Simulation summary

When a freestanding sheet of BiSbSTe2 is calculated with SCAN, the VBM depth below vacuum is 5.22 eV.

When a freestanding sheet of Si4H is calculated with DFT-r2SCAN, the VBM depth below vacuum is 4.91 eV.

When the (100) surface of ordered Ti0.5Zr0.5O2 in #113 (9.5 Å film) is calculated with vdW-DF-cx, the VBM depth below vacuum is 7.26 eV.

Experimentally, GeS (orthorhombic (GeS-type, Pnma)) has an ionisation energy of 5.7 eV (photoemission). When a sheet of orthorhombic GeS in Pnma (1 layer) is calculated with HSE06@PBE, the VBM depth below vacuum is 5.31 eV.

We ran BLYP on the (100) surface of ordered Sn0.25Si0.75 in #31 (6.0 Å film, hydrogen-capped) and found that its VBM depth below vacuum is 4.62 eV.

When the (11-20) surface of ordered Ga0.5Al0.5P in #156 (3.8 Å film) is calculated with DFT (LDA), the VBM depth below vacuum is 6.01 eV.

Experiment gives Li3Bi (Fm-3m) an ionisation energy of 3.6 eV (photoemissive threshold). We ran DFT-PBE on the (0001) surface of Li3Bi intermetallic in #194 (12.7 Å film) and found that its VBM depth below vacuum is 2.97 eV.

We ran PBE0@PBE on a freestanding sheet of ordered In0.5Ga0.5S in #160 (3 layers) (remark: doubtful) and found that its VBM depth below vacuum is 6.12 eV.

When a freestanding sheet of In2GaSe2S in #8 (2 layers) is calculated with HSE06@PBE, the VBM depth below vacuum is 6.11 eV.

When a freestanding sheet of Sc2Ge2S5 is calculated with DFT-HSE06, the VBM depth below vacuum is 6.35 eV.

When a freestanding sheet of AgSbBr4 in #10 (3 layers) is calculated with PBE0@PBE, the VBM depth below vacuum is 7.45 eV.

We ran HSEsol on the (11-20) surface of Ga3As2Sb in #156 (6.2 Å film) and found that its VBM depth below vacuum is 5.32 eV.

When the (11-20) surface of In2AlSb2As in P3m1 (6.6 Å film) is calculated with DFT-PBEsol, the VBM depth below vacuum is 4.82 eV.

We ran DFT-PBEsol on the (110) surface of ordered Mg0.5Zn0.5O in #123 (4.2 Å film) and found that its VBM depth below vacuum is 4.63 eV.

When a (110)-cut slab of indium antimonide InSb (about 12 Å thick, with Bi for the outermost Sb) is calculated with DFT-PBE, the VBM depth below vacuum is 4.15 eV.

We ran PBE+D3(BJ) on a freestanding sheet of ordered Hf0.5Zr0.5S2 in #12 (2 layers) and found that its VBM depth below vacuum is 6.34 eV.